Calculations on Si substituting for Ga in MgLaPd2Ga [I-4m2] (1 in 5) with PBEsol yield a density of states N(E) averaged over approximately EF ± 0.4 eV of 0.599 states/eV per atom.
With PET-OMat-S (machine-learned potential), we obtain for ZnIn2Se3S [Cm, no. 8] a Hill-averaged shear modulus GH of 19.34 GPa, an aggregate Young's modulus Y (VRH) of 49.19 GPa, an ω_max(Γ) of the simulation cell of 283.3 cm-1, a ΔH_mix relative to ZnIn2Se4 (P-42m) and ZnIn2S4 (P-42m) of 1.742 meV/atom, a VRH Poisson's ratio of 0.272 and an aggregate compressional wave velocity VP of 3.559 km/s.
With PBEsol, we obtain for Ti3Ru2Fe [P4/mmm] a bulk modulus K of 225 GPa.
With optB86b-vdW, we obtain for the Pb(W) defect in WAl5 [P6322, no. 182] (1/8 substitution) a density of states N(E) averaged over approximately EF ± 0.4 eV of 0.306 states/eV per atom.
Calculations on hawleyite (CdS) with rVV10 yield a V/N of 26.0 Å3/atom. In the lab, CdS (F-43m) shows a volume of 24.81 Å³/atom (diffraction).
Calculations on PtNi4 [I4/m] with HISS yield a density of states N(E) averaged over approximately EF ± 0.2 eV of 0.278 states/eV per atom, a spin polarisation in the vicinity of the Fermi level of -24.97 % and a maximum atom-resolved spin moment of 0.948 μB.
With HSE06, we obtain for a (11-20)-oriented surface of AgSn2Sb [R-3m, no. 166] (8.4 Å thick) (remark: doubtful) a density of states N(E) averaged over approximately EF ± 0.2 eV of 0.408 states/eV per atom.
With r2SCAN, we obtain for a film with its surfaces parallel to the (11-20) planes of LiYbPb (roughly 10 Å in thickness, outermost Li sites occupied by Na) a calculated E_gap of 0.00 eV.
With PET-OMat-S (machine-learned potential), we obtain for a (0001)-oriented surface of Mn3Ni [P63/mmc, no. 194] (5.9 Å thick) a surface energy of 2.43 J/m².
With r2SCAN+rVV10, we obtain for Ti2MoSeTe5 [Cm, no. 8] a density of states N(E) averaged over approximately EF ± 0.4 eV of 0.711 states/eV per atom.
With LDA, we obtain for BaPd2P4 [I4/mmm, no. 139] a density of states N(E) averaged over approximately EF ± 0.4 eV of 0.300 states/eV per atom.
Calculations on the Sb(Sn) defect (next to 6 S) in NbSnS3Se [P3m1, no. 156] (1/6 substitution) with r2SCAN+rVV10 yield a density of states N(E) averaged over approximately EF ± 0.4 eV of 0.394 states/eV per atom.
With SCAN, we obtain for a (001)-oriented surface of Rb2MgCl2Br2 [I4/mmm, no. 139] (8.4 Å thick) (remark: doubtful: it includes the strain energy of another functional's geometry) a surface energy of 0.10 J/m².
Calculations on AlGaPbBr6 [R3, no. 146] with r2SCAN+D3(BJ) yield a density ρ of 4.318 g/cm^3, an avg. NN distance rNN of 2.449 Å, a cell length a of 6.847 Å, a cell parameter along the c axis of 22.26 Å, an avg. distance from Ga to its 4 NNs of 2.441 Å and an avg. distance from Al to its 4 NNs of 2.352 Å.
With HSE06, we obtain for the Si(P) defect (site 4 of 6) in In6AlP6As [P1, no. 1] (1/12 substitution) a calculated largest eigenvalue gap in the neighborhood of the Fermi level of 1.272 eV and a calculated highest occupied to lowest unoccupied eigenvalue gap of 0.000 eV.
Calculations on Se substituting for I in BeZnI4 [C2] (1 in 24) with SevenNet-0+D3(BJ) (machine-learned potential) yield a substitutional energy of 1.30 eV.
With LDA, we obtain for a (100)-oriented surface of PuRu2Si2 [I4/mmm, no. 139] (4.1 Å thick) a calculated E_gap of 0.00 eV.
Calculations on the (100) surface of NbRhNi2 [Pmmn] (8.5 Å film) with HSE06 yield a workfunction of 4.94 eV.
Calculations on Bi substituting for Mo (11-fold site) in MoAl4 [Cm] (1 in 6) with HSE06 yield a substitutional energy of 3.99 eV.
Calculations on Pd7InBi2Te2 [I4/mmm, no. 139] with AM05 yield a density of states N(E) averaged over approximately EF ± 0.4 eV of 0.418 states/eV per atom.
With PBEsol, we obtain for a (001)-oriented surface of PaCl4 [I41/amd, no. 141] (9.4 Å thick) (remark: doubtful) a workfunction of 4.50 eV.
With MACE-MPA-0 (machine-learned potential), we obtain for the (110) surface of RuCo2Ni2Al5 [P4mm] (4.1 Å film) a surface energy of 1.94 J/m².
With r2SCAN, we obtain for Li3VO4 [P2/c] a harmonic mean of the directional hole effective masses of 1.420 mₑ.
With r2SCAN+rVV10, we obtain for the Cu(Ag) defect in Ru2NiAg [Cmmm, no. 65] (1/9 substitution) a density of states N(E) averaged over approximately EF ± 0.4 eV of 1.308 states/eV per atom.
Calculations on a 2D sheet of H3OBr [R3m, no. 160] (3-layer-thick film) with r2SCAN+rVV10 yield a cleaving energy of 0.26 J/m².
Calculations on a (11-20)-oriented surface of AlBAs2 [R3m, no. 160] (9.2 Å thick) with HSE06 yield a calculated min. direct gap of 1.460 eV.
Calculations on the Vac(Ti)⁰ defect (next to 8 Mo and 6 Ti) in TiMo [Pmmn, no. 59] (32-site supercell) with r2SCAN yield a density of states N(E) averaged over approximately EF ± 0.4 eV of 1.023 states/eV per atom.
With LDA, we obtain for a film with its surfaces parallel to the (100) planes of AuGeTe4 (about 10 Å thick, orientation given in the ordered crystal's axes, with selenium in place of the outermost tellurium) a calculated E_gap of 0.00 eV.
With PBEsol, we obtain for TiAu2 [I4/mmm, no. 139] a density of states N(E) averaged over approximately EF ± 0.4 eV of 0.686 states/eV per atom, a spin polarisation in the vicinity of the Fermi level of 19.18 % and a maximum atom-resolved spin moment of 0.240 μB.
Calculations on AuAg3 [C2/m, no. 12] with EAM (force field) yield a V/N of 16.9 Å3/atom.
With LDA, we obtain for a (11-20)-oriented surface of Cd3S2Te [P3m1, no. 156] (10.7 Å thick) a CBM depth below vacuum of 4.64 eV.
Calculations on a (11-20)-oriented surface of Zn4SSe2Te [R3m, no. 160] (6.0 Å thick) with MACE-MPA-0 (machine-learned potential) yield a surface energy of 0.27 J/m².